Calculated properties

PdAl₂ (Fm3̄m, #225) by PET-MAD-S 1.6 (machine-learned potential) => formation energy per atom -0.62 eV/atom
GaAl₄As₅ (I4̄, #82) by DFT (PBE) (remark: doubtful: it includes the strain energy of another functional's geometry) => formation energy per atom -0.45 eV/atom
ZrTiSi₄ (F222, #22) by PET-MAD-S 1.6 (machine-learned potential) => formation energy per atom -0.49 eV/atom
FePtNi₂ (P6̄m2, #187) by DFT (PBE) => formation energy per atom -0.01 eV/atom
Bi4Sb2Te9 (C2/m) by DFT-LDA (remark: doubtful: it includes the strain energy of another functional's geometry) => formation energy per atom -0.16 eV/atom
W4Te3Se5, sheet by DFT (r2SCAN) (remark: doubtful: it includes the strain energy of another functional's geometry) => formation energy per atom -0.38 eV/atom
ZrSc5GaTe2 (Amm2) by SCAN (remark: doubtful: it includes the strain energy of another functional's geometry) => formation energy per atom -0.80 eV/atom
Zr₃Si₃N₈ (R3̄m, #166) by DFT (r2SCAN) (remark: doubtful: it includes the strain energy of another functional's geometry) => formation energy per atom -1.12 eV/atom
orthorhombic palladium monosilicide by MACE-MPA-0 (machine-learned potential) => formation energy per atom -0.55 eV/atom; vs experiment: formation enthalpy -54 kJ/mol, or -0.28 eV/atom
Hf₂Ti₂VN₅ (I4mm, #107) by LAK (remark: doubtful: it includes the strain energy of another functional's geometry) => formation energy per atom -1.65 eV/atom
LiFe₆SiGe₃ (R3m, #160) by PW91 (remark: doubtful: it includes the strain energy of another functional's geometry) => formation energy per atom -0.21 eV/atom
HfTi3S4O4 (Cmmm) by DFT (PBE) => formation energy per atom -2.05 eV/atom
BiNbTe3Se (Pmn21) by PBE+D3(BJ) => formation energy per atom -0.25 eV/atom
Cd₂Zn₄S₃TeSe₂ (Cm, #8) by MACE-MPA-0 (machine-learned potential) => formation energy per atom -0.63 eV/atom
CsCl-type ZrOs by DFT-LDA (remark: doubtful: it includes the strain energy of another functional's geometry) => formation energy per atom -0.54 eV/atom
γ-tellurium(IV) oxide by DFT (r2SCAN) (remark: doubtful: it includes the strain energy of another functional's geometry) => formation energy per atom -1.11 eV/atom; vs experiment: TeO2 (P43212): formation enthalpy -322.7 kJ/mol, or -1.115 eV/atom (298.15 K)
Li₄GeO₄ (lithium orthogermanate) (Cmcm, #63) by DFT-LDA => formation energy per atom -2.22 eV/atom
PdAs2 (Pa-3) by PET-OMat-S (machine-learned potential) => formation energy per atom -0.32 eV/atom
Ni₂Cu₅ (C2/m, #12) by DFT (r2SCAN) => formation energy per atom 0.03 eV/atom
AsP (C2), sheet, 1 layer by r2SCAN+D3(BJ) (remark: doubtful: it includes the strain energy of another functional's geometry) => formation energy per atom 0.15 eV/atom
InGaAs2 (Amm2) by DFT-LDA (remark: doubtful: it includes the strain energy of another functional's geometry) => formation energy per atom -0.27 eV/atom
In₄AlGa₃Se₄Te₄, freestanding sheet by DFT (PBE) => formation energy per atom -0.41 eV/atom
AlH₃ (aluminum trihydride) (Pnnm, #58) by DFT (r2SCAN) (remark: doubtful: it includes the strain energy of another functional's geometry) => formation energy per atom -0.06 eV/atom; vs experiment: formation enthalpy -7.1 kJ/mol (powder, DSC)
Ga₃AsPN (P2₁, #4) by PET-OMat-S (machine-learned potential) => formation energy per atom -0.32 eV/atom
GaAlP₂ (R3m, #160) by DFT (PBEsol) => formation energy per atom -0.49 eV/atom
Sn3C2Ge (P3m1) by DFT (r2SCAN) => formation energy per atom 0.72 eV/atom
AlIn₂GaAs₂P₂ (Cmm2, #35) by DFT (PBEsol) => formation energy per atom -0.29 eV/atom
Na₂AlGaF₈ (Amm2, #38) by PET-MAD-S 1.6 (machine-learned potential) => formation energy per atom -3.30 eV/atom
Mg₅ZnO₆ (Cmmm, #65) by SevenNet-0 (machine-learned potential) => formation energy per atom -2.50 eV/atom
Hf4Zr2C5N (Cm) by DFT (PBEsol) => formation energy per atom -1.19 eV/atom
chalcopyrite copper indium selenide (I4̄2d, #122) by DFT-LDA (remark: doubtful: it includes the strain energy of another functional's geometry) => formation energy per atom -0.40 eV/atom; vs experiment: formation enthalpy -200 kJ/mol
TaNb₆N₇ (P6̄m2, #187) by DFT (PBE) => formation energy per atom -1.17 eV/atom